First-principles data

According to optB88-vdW, Ta3Nb5Mo4 [I4/mmm] has a volume per atom of 17.3 Å³/atom.
At the r2SCAN level, orthorhombic Ga₄NP₂As [#25] shows a volume per atom of 18.2 Å³/atom.
At the r2SCAN level, orthorhombic magnesium cyanamide [#62] (at 1.5 GPa) shows a volume per atom of 10.3 Å³/atom.
At the PBEsol level, tetragonal Sn₂Ru [#140] (under biaxial strain of +0.8% in the (100) plane) shows a volume per atom of 19.4 Å³/atom. In the lab, unstrained Sn2Ru (I4/mcm) shows a volume of 19.37 Å³/atom (diffraction).
According to vdW-DF2, orthorhombic AlCuMg [#74] has a volume per atom of 16.6 Å³/atom.
According to HSE06, Pd2B [C2/m] has a volume per atom of 11.9 Å³/atom. Experimentally, Pd2B (Pnnm) has a volume of 12.47 Å³/atom (diffraction).
According to SevenNet-0 (machine-learned potential), rhombohedral Cd₃ZnSeTe₃ [#160] has a volume per atom of 33.0 Å³/atom.
According to PBEsol, orthorhombic niobium dioxyfluoride [#74] has a volume per atom of 15.1 Å³/atom.
At the rev-vdW-DF2 level, orthorhombic silicon disulfide shows a volume per atom of 24.1 Å³/atom. When it is measured, the volume is 24.65 Å³/atom (diffraction).
At the r2SCAN level, AlB3P2Sb2 [Cmm2] shows a volume per atom of 17.0 Å³/atom.
According to optPBE-vdW, tetragonal Li₄PoTe [#123] has a volume per atom of 24.2 Å³/atom.
According to r2SCAN-L, trigonal LaCa [#164] has a volume per atom of 40.0 Å³/atom.
At the PBEsol level, monoclinic Tl₂RbKO₂ [#8] shows a volume per atom of 24.1 Å³/atom.
At the r2SCAN level, trigonal Al₂PAs [#156] shows a volume per atom of 21.7 Å³/atom.
At the r2SCAN level, rhombohedral Ga₄NP₂Bi [#160] shows a volume per atom of 20.4 Å³/atom.
According to r2SCAN, tetragonal CoMo [#123] (under biaxial strain of -1% in the (001) plane) has a volume per atom of 12.5 Å³/atom.
At the r2SCAN+SOC level, tetragonal Zn₂Pt₂Ba [#139] (at 3 GPa) shows a volume per atom of 20.2 Å³/atom.
According to AM05, Pt2MgGa [P4/mmm] has a volume per atom of 15.1 Å³/atom.
At the LAK level, SiSn [P63mc] shows a volume per atom of 28.4 Å³/atom.
At the rVV10 level, Sb2N4Se3S [Cm] shows a volume per atom of 25.3 Å³/atom.
According to optB88-vdW, cubic PdNa₂H₆ [#225] (+3% [001] uniaxial strain) has a volume per atom of 10.9 Å³/atom.
At the LDA level, GaAlAsSb [Pmm2] (at 3 GPa) shows a volume per atom of 24.1 Å³/atom.
At the HSE12s level, rhombohedral SbInS₃ [#161] shows a volume per atom of 25.5 Å³/atom.
According to EAM (force field), tetragonal PtTa [#129] (under biaxial strain of +1.5% in the (100) plane) has a volume per atom of 17.2 Å³/atom.